Computed values

Q: What does DFT (r2SCAN) give for ZrSiC2 (P3m1)?
A: The modulus of rigidity (Hill average) is 36.40 GPa, the Young's modulus (Voigt–Reuss–Hill average) is 101.8 GPa, the C11 is 284.3 GPa, the C12 is 95.31 GPa and the C13 is 101.3 GPa.

Task: estimate the DFT-PBE result for lanthanum rhodium germanide (LaRh2Ge2) (I4/mmm) (at the lattice parameters of LaNi2Ge2).
Answer: average DOS within approximately ±0.2 eV of the Fermi level 0.646 states/eV per atom

Q: What does optB88-vdW give for cadmium tin magnesium oxide (CdSn2MgO4) (P4mm) (remark: doubtful)?
A: The CBM effective mass is 0.45 m₀.

Q: What does rev-vdW-DF2 give for molybdenum tin sulfide (MoSn3S8) (Pm)?
A: The ⟨dNN⟩ (Mo site, 6-fold coordination) is 2.449 Å.

Q: What does HSE06@PBE give for AlPO4 (P63mc) (+2.4% biaxial strain in the (0001) plane)?
A: The calculated energy gap is 6.90 eV.
In experiments on unstrained AlPO4 (phase not stated), the optical gap is 8.1 eV.

Q: What does DFT-PBE give for SnSi6C7 (R3m) (+2% (11-20) biaxial strain)?
A: The unit-cell edge length a is 3.208 Å, the cell length c is 55.71 Å, the crystal density is 3.774 g/cm3, the mean nearest-neighbour distance is 1.934 Å, the minimum distance from Sn to its nearest neighbors is 2.076 Å and the longest Sn bond length in the first coordination shell is 2.265 Å.

Q: What does DFT-PBE give for W2MoO9 (P4/mmm)?
A: The mean atomic volume is 14.0 Å³ per atom.

Q: What does TPSS give for Y2ScInN4 (Pmmm)?
A: The mean atomic volume is 13.5 Å³ per atom.

Q: What does DFT-PBEsol give for Ga5AlN5P (P3m1) (applied [1-100]–[11-20] shear of +0.75%)?
A: The mean nearest-neighbour distance is 1.970 Å, the minimum distance from Al to its nearest neighbors is 1.897 Å and the longest Al bond length in the first coordination shell is 1.962 Å.

Q: What does PBE+D3(BJ) give for Al4TeSe2S (P3m1)?
A: The formation enthalpy is -0.59 eV/atom.

Task: estimate the DFT-PBE result for indium gallium aluminum antimonide (InGaAl4Sb6) (P3m1).
Answer: lowest optical-branch frequency at the BZ center (negative for an imaginary mode) 27.07 cm^-1

Task: estimate the DFT-PBE result for tungsten niobium oxide (WNbO4) (Cmmm) (at the lattice parameters of WTiO4).
Answer: average DOS within approximately ±0.2 eV of the Fermi level 0.512 states/eV per atom

Task: estimate the MACE-MPA-0 (machine-learned potential) result for Mg3Sb2P4 (P-43m).
Answer: polycrystalline P-wave velocity 4.579 km/s, vt (polycrystal) 2.073 km/s and Debye temperature from elastic constants 236.4 K

Task: estimate the DFT (r2SCAN) result for Sc (R-3m) (+2% biaxial strain parallel to (0001), zero out-of-plane strain).
Answer: average DOS within approximately ±0.2 eV of the Fermi level 1.832 states/eV per atom and average Fermi velocity 2.242 10⁵ m/s

Task: estimate the DFT (LDA) result for tin hafnium ruthenium oxide (Sn2HfRuO6) (I4/m).
Answer: net magnetization 0.17 μB per atom

Task: estimate the DFT-PBEsol result for zinc-blende ZnS (-2.4% (001) biaxial strain) (remark: without LO-TO splitting).
Answer: highest optical phonon frequency at Γ 294 cm^-1
In the lab, unstrained ZnS (F-43m) shows a highest zone-centre phonon of 276.9 cm⁻¹ (inelastic neutron scattering at room temperature).